| Compound | Symmetry | measured | Method | Volume [Å³ per atom] |
|---|---|---|---|---|
| Sr | Fm-3m | volume 56.32 Å³/atom (diffraction) | revPBE | 58 |